Calculated properties

Ga$_3$As$_2$Sb (space group P3m1), constrained to the In$_3$As$_2$Sb lattice by PET-OMat-S (machine-learned potential) => K$_0$ 17 GPa
BaCrSb2 (space group I4/mmm), +2.4% uniaxial strain along [100] by MACE-MPA-0 (machine-learned potential) => total energy per atom referenced to zero strain 2.648 meV per atom, longitudinal stress in uniaxial tension (+) or compression (−) 1.135 GPa
AlBAs2, sheet by RPBE+D3 => E$_{vac}$ − E$_{VBM}$ 5.03 eV
GaAlSb2 (space group R3m), -4.5% uniaxial strain along [11-20] by DFT-PBE (remark: doubtful: the gap is so narrow that the bands may be inverted) => hole eff. mass (directional harmonic avg.) 0.077 mₑ
wurtzite AlSb (space group P6$_3$mc), (10$\bar{1}$0) in-plane biaxial strain of -1.5% by PET-MAD-S 1.6+D3(BJ) (machine-learned potential) => cell volume per atom 28.5 Å³/atom; vs observed: unstrained AlSb (F-43m): volume = 28.86 Å³/atom (diffraction)
InAuS (space group Cmme) by DFT (LDA) => calculated bandgap 0.00 eV
nickel copper cadmium phosphide NiCuCd$_3$P$_{10}$ (space group R3m) by DFT-PBE => maximum local spin moment 0.000 Bohr magnetons
magnesium zinc oxide MgZnO$_2$ (space group Pmn2$_1$), (001) in-plane biaxial strain of +0.8% by DFT-PBE => static ε$_r$ 7.9
Ta2AsP (space group Imm2), +0.75% uniaxial strain along [100] by PET-MAD-S 1.6 (machine-learned potential) => cell volume per atom 16.6 Å³/atom
Pb$_4$SeTe$_3$ (space group P3m1) by SCAN => cell volume per atom 41.1 Å³/atom
strontium calcium zinc phosphide SrCa$_3$Zn$_2$P$_4$ (space group Amm2) by PBE0@PBE => calculated bandgap 1.88 eV
potassium silver chloride KAgCl$_2$ (space group P$\bar{3}$m1), constrained to the RbAgCl$_2$ lattice by HSE06@PBE => calculated direct gap E$_g$,dir 4.112 eV
CdBr2, sheet by DFT-PBEsol => conduction band minimum below the vacuum level 4.03 eV
molybdenum lithium sulfide Mo$_6$LiS$_8$ (space group R$\bar{3}$) by DFT-PBE (remark: doubtful) => electronic density of states near the Fermi level (within about 0.4 eV) 0.541 states/eV per atom
rock-salt AgF (space group Fm$\bar{3}$m), (110) in-plane biaxial strain of -0.5% by DFT-PBEsol => mean Fermi velocity ⟨v$_F$⟩ 2.143 10⁵ m/s, total energy per atom referenced to zero strain -0.080 meV per atom, ⟨σ$_∥$⟩ (tension positive) 0.087 GPa
Al$_2$Mo intermetallic (space group P$\bar{3}$m1) by DFT-PBEsol => cell volume per atom 14.9 Å³/atom
gallium sulfide GaS (space group Fm$\bar{3}$m) by PBE+D3(BJ) (remark: doubtful) => energy per atom referenced to the R$\bar{3}$m structure 167.1 meV per atom
CdHfO3 (space group R3c) by DFT-PBE => cell volume per atom 13.0 Å³/atom
ZrSnS$_2$Se$_2$ (space group P3m1), uniaxial [1$\bar{1}$00] strain of +2%, laterally clamped by PBE+D3(BJ) (remark: doubtful) => electron effective mass 0.44 mₑ
YSc2Ga3N6 (space group C2), +1% biaxial strain in the (010) plane by DFT-PBEsol => unit-cell edge length a 5.571 Å, length of lattice vector b 9.240 Å, lattice constant c 5.544 Å, mass per unit volume 5.886 g/cm3, mean nearest-neighbour distance 2.131 Å, shortest bond length from N to its first coordination sphere 2.055 Å
MnFeCo6 (space group P4/mmm), +1.2% biaxial strain in the (100) plane by DFT-PBEsol => electronic density of states near the Fermi level (within about 0.2 eV) 1.577 states/eV per atom, maximum local spin moment 2.520 Bohr magnetons, total energy per atom referenced to zero strain 2.198 meV per atom, ⟨σ$_∥$⟩ (tension positive) 3.211 GPa
Ru$_2$Co$_2$Cu$_3$Al$_7$ intermetallic (space group P4mm), (001) in-plane biaxial strain of +2.4% by DFT-PBE => strain perpendicular to the (001) plane -3.042 %
L10 NiFe (space group P4/mmm), input structure: Cmmm, No. 65 by DFT-r2SCAN (remark: doubtful: it includes the strain energy of another functional's geometry) => energy per atom referenced to the P4mm structure -34.31 meV per atom
Zn$_5$Se$_4$Te (space group I$\bar{4}$m2) by DFT-HSE06 => calculated direct gap E$_g$,dir 1.951 eV
hexagonal-diamond Ge (space group P63/mmc) by PET-OMAD-S (machine-learned potential) => elastic constant C$_{44}$ 37.02 GPa
KGeI3 (space group Pm-3m) by TPSS => hole eff. mass (directional harmonic avg.) 0.054 mₑ
Ge$_2$Si (space group C2/m), (010) in-plane biaxial strain of +1% by PET-OMAD-S (machine-learned potential) => total energy per atom referenced to zero strain 2.069 meV per atom, ⟨σ$_∥$⟩ (tension positive) 1.501 GPa
PtNi$_4$Al$_5$ intermetallic (space group P4/mmm) by DFT-PBEsol => electronic density of states near the Fermi level (within about 0.2 eV) 0.413 states/eV per atom
lithium lead oxide Li$_8$PbO$_6$ (space group R$\bar{3}$), at 2.5 GPa by PBE0@PBE => calculated direct gap E$_g$,dir 5.111 eV
copper zinc sulfide CuZnS$_2$ (space group P$\bar{4}$m2), (110) in-plane biaxial strain of -1% by SevenNet-l3i5 (machine-learned potential) => total energy per atom referenced to zero strain 0.619 meV per atom, ⟨σ$_∥$⟩ (tension positive) -0.525 GPa
tantalum chromium nitride TaCrN$_2$ (space group P3m1) by MACE-MPA-0 (machine-learned potential) => frequency of the lowest Γ-point optical mode (negative values denote imaginary frequencies) 111.1 cm^-1
Pt$_4$SSe$_5$Te$_2$ (space group P3m1) by PET-OMat-S (machine-learned potential) (remark: doubtful: it includes the strain energy of another functional's geometry) => heat of formation -0.35 eV/atom